Computed values

* chalcopyrite MgSiN2 (I-42d), +0.8% uniaxial strain along [001]: HSE06 hybrid DFT theoretical E$_g$^dir 4.949 eV; vs lab value: MgSiN2 (Pna21): smallest direct gap 6.35 eV (film, optical transmittance)
* calcium tin oxide CaSn$_3$O$_4$ (Cm): vdW-DF-cx theoretical E$_g$^dir 1.133 eV